hexagonal Al4As3B4N4P in #187, +3% (0001) biaxial strain by r2SCAN+D3(BJ)-ATM (remark: without LO-TO splitting) -> highest zone-center phonon frequency 909 cm⁻¹
cubic Cd3Te4Zn in #215 by LDA (remark: without LO-TO splitting) -> highest zone-center phonon frequency 173 cm⁻¹
rhombohedral Be3HgS2Se2 in #160 by PET-OMat-S (machine-learned potential) (remark: without LO-TO splitting) -> highest zone-center phonon frequency 602 cm⁻¹
rock salt BaSe by PBE (remark: without LO-TO splitting) -> highest zone-center phonon frequency 100 cm⁻¹ [observed: highest zone-centre phonon = 100 cm⁻¹ (infrared reflection TO mode)]
orthorhombic CoPdSi2 in #26 by SevenNet-l3i5 (machine-learned potential) (remark: without LO-TO splitting) -> highest zone-center phonon frequency 379 cm⁻¹
tetragonal GaSe in #140 by r2SCAN (remark: without LO-TO splitting) -> highest zone-center phonon frequency 285 cm⁻¹ [observed: GaSe (ε, P-6m2): highest zone-centre phonon = 307.8 cm⁻¹ (298 K, A1' mode, Raman)]
tetragonal CGeSn2 in #115 by LDA (remark: without LO-TO splitting) -> highest zone-center phonon frequency 494 cm⁻¹
tetragonal CaNb2O6Sr in #123 by SevenNet-l3i5 (machine-learned potential) (remark: without LO-TO splitting) -> highest zone-center phonon frequency 666 cm⁻¹
InGaS2 in P63mc, on the lattice of InGaSe2 by PET-OMat-S+D3(BJ) (machine-learned potential) (remark: without LO-TO splitting) -> highest zone-center phonon frequency 286 cm⁻¹
Ru, +2% (0001) biaxial strain, out-of-plane dimension fixed by EAM (force field) (remark: without LO-TO splitting) -> highest zone-center phonon frequency 335 cm⁻¹
trigonal CNb2 in #164 by r2SCAN (remark: without LO-TO splitting) -> highest zone-center phonon frequency 614 cm⁻¹
InTe-I, uniaxial strain ε = -2.25% along [110] by vdW-DF-C09 (remark: without LO-TO splitting) -> highest zone-center phonon frequency 185 cm⁻¹